At the HSE06 level, TiC$_{53}$ [F$\bar{4}$3m] shows a cell volume per atom of 5.8 Å^3/atom.
At the r2SCAN+rVV10 level, Sr$_8$Au$_2$Se$_7$ [R$\bar{3}$m] shows a cell volume per atom of 30.1 Å^3/atom.
At the HSE06 level, chalcopyrite CuBSe$_2$ [I$\bar{4}$2d] shows a cell volume per atom of 17.0 Å^3/atom.
Experiment gives TaON (P21/c) a volume of 10.76 Å³/atom (diffraction). At the r2SCAN level, β-TaON [P21/c] shows a cell volume per atom of 10.7 Å^3/atom.
At the r2SCAN+rVV10 level, Na$_2$EuInSb$_2$ [Pmc2$_1$] shows a cell volume per atom of 29.7 Å^3/atom.
According to r2SCAN, NiAs-type IrSb has a cell volume per atom of 19.6 Å^3/atom.
At the r2SCAN level, Mg$_{16}$Al$_{13}$ [I$\bar{4}$3m] shows a cell volume per atom of 19.6 Å^3/atom.
According to r2SCAN, CaAcAlHfO6 [Pc] has a cell volume per atom of 12.2 Å^3/atom.
At the PBEsol level, Ti4MoB2HTe [I4/mcm] shows a cell volume per atom of 12.3 Å^3/atom.
According to BEEF-vdW, CsIr$_2$Al$_9$ [P6/mmm] has a cell volume per atom of 20.0 Å^3/atom.
According to r2SCAN+U, Ba$_3$Mo$_2$O$_9$ [P6$_3$/mmc] has a cell volume per atom of 15.6 Å^3/atom.
At the r2SCAN level, Mn$_3$Nb$_8$O$_{16}$ [Pmna] shows a cell volume per atom of 12.1 Å^3/atom.
At the r2SCAN+rVV10 level, RuOsS$_4$ [P2$_1$/c] shows a cell volume per atom of 14.8 Å^3/atom.
At the r2SCAN+rVV10 level, ordered MoTe$_{1.5}$Se$_{0.5}$ [P$\bar{6}$m2] shows a cell volume per atom of 24.3 Å^3/atom.
According to r2SCAN+rVV10, Ca$_3$GeSe$_3$S [P2$_1$] has a cell volume per atom of 24.9 Å^3/atom.
According to r2SCAN, PdAlF$_6$ [P$\bar{1}$] has a cell volume per atom of 11.5 Å^3/atom.
According to r2SCAN+U, Ba$_{16}$CrV$_7$F$_{48}$ [P$\bar{1}$] has a cell volume per atom of 17.2 Å^3/atom.
At the r2SCAN+rVV10 level, Na$_2$NbSe$_2$ [R3m] shows a cell volume per atom of 23.4 Å^3/atom.
According to HSEsol, Ag$_{16}$Cd$_7$SnSi$_8$Se$_{24}$S$_8$ [Cm] has a cell volume per atom of 24.1 Å^3/atom.
According to r2SCAN+rVV10, BiHgO$_2$Cl [P2$_1$/m] has a cell volume per atom of 19.2 Å^3/atom.
At the HSE06 level, CsLaTh2O6 [P21/m] shows a cell volume per atom of 17.4 Å^3/atom.
At the r2SCAN level, SrRuGe$_3$ [I4mm] shows a cell volume per atom of 20.3 Å^3/atom.
According to r2SCAN+rVV10, Hg2TlI [I4/mmm] has a cell volume per atom of 33.5 Å^3/atom.
At the r2SCAN+rVV10 level, Ta$_8$Se$_{17}$ [C2/m] (no spin) shows a cell volume per atom of 23.9 Å^3/atom.